Crystal  Symmetry  expt.  Functional  Result
La2ZrS5  Pnma  a = 11.478, b = 8.201, c = 7.38 Å (100 K, diffraction, on the paper's own axes)  r2SCAN  cell parameter a 11.592 Å; lattice parameter b 8.222 Å; length of lattice vector c 7.444 Å
half-Heusler NbFeSb  -  a = 5.956 Å (300 K, powder XRD)  rVV10  cell parameter a 6.005 Å